* monoclinic Zr2N2O (C2/m, No. 12), (001)-oriented surface, 12.2 Å film: HSE06 calculated E_g 3.07 eV
* triclinic In2SiS2Se (P-1, No. 2), 2D sheet, 2 layers: HSE06 calculated E_g 2.14 eV
* monoclinic In4MgLiSr6 (C2/m, No. 12): HSE06 calculated E_g 0.00 eV
* AgBS2, thin film exposing the (100) face, about 13 Å thick (on the ordered crystal's own axes), with O for the outermost S: r2SCAN calculated E_g 1.68 eV
* Zr2FeSi2 (P4/mbm): HSE06 calculated E_g 0.00 eV
* PbFCl-type cerium(III) oxychloride, (100)-oriented surface, 4.0 Å film: PBEsol+SOC calculated E_g 0.00 eV [measured: bulk CeOCl (P4/nmm): band gap = 3.05 eV (optical)]
* tetragonal TlNaO2 (I41/amd, No. 141), (001)-oriented surface, 9.4 Å film: GAM calculated E_g 0.00 eV
* orthorhombic Al2GaPdLa (Imm2, No. 44), (010)-oriented surface, 8.7 Å film: r2SCAN calculated E_g 0.00 eV
* VMo6 (C2/m): AM05 calculated E_g 0.00 eV
* rhombohedral Mo2Nb2O11 (R-3m, No. 166), 2D sheet, 2 layers: r²SCAN+D3(BJ) calculated E_g 2.70 eV
* monoclinic V6C5 (C2/m), (110) surface, 12.5 Å film: vdW-DF2 calculated E_g 0.00 eV [measured: bulk V6C5 (phase not stated): band gap = 0 eV (metallic, no gap)]
* tetragonal Ti2ZrC3 (I4/mmm, No. 139), (110)-oriented surface, 8.9 Å film: HSE06 calculated E_g 0.00 eV
* Rb2KCoH6 (Fm-3m), (110) surface, 11.7 Å film: r2SCAN calculated E_g 1.66 eV
* orthorhombic BeGeN2 (Pna21, No. 33), (010)-oriented surface, 14.8 Å film: optB86b-vdW calculated E_g 2.73 eV [measured: bulk BeGeN2 (Pmc21): band gap = 4.9 eV (powder, diffuse reflectance)]
* tetragonal La2AsTe (P4/mmm, No. 123): HSE06 calculated E_g 0.00 eV
* monoclinic ZrMg2O4 (C2/m, No. 12), (010)-oriented surface, 8.3 Å film: PBEsol calculated E_g 1.83 eV
* tetragonal PtRhRu2 (P4mm, No. 99): r²SCAN+rVV10 calculated E_g 0.00 eV
* tetragonal Ru3TaGe2 (P4/mmm, No. 123), (101)-oriented surface, 11.4 Å film: PBEsol calculated E_g 0.00 eV
* MgCd3S3Se (Cm): HSE06 calculated E_g 2.21 eV
* hexagonal Nb2TiN3 (P-6m2, No. 187), (11-20)-oriented surface, 5.8 Å film: r2SCAN calculated E_g 0.00 eV
* rhombohedral ZnMg5 (R32, No. 155), (10-10)-oriented surface, 9.2 Å film: MS1 calculated E_g 0.00 eV
* tetragonal Bi2Mg2Ba (I4/mmm, No. 139): HISS calculated E_g 0.71 eV
* YbFe4Ge2 (P42/mnm), (100) surface, 10.6 Å film: HSE03 calculated E_g 0.00 eV
* Zn3HfMg2, thin film exposing the (101) face, about 12 Å thick ({310} on the underlying cubic axes), with Ca for the outermost Mg: HSE06 calculated E_g 0.00 eV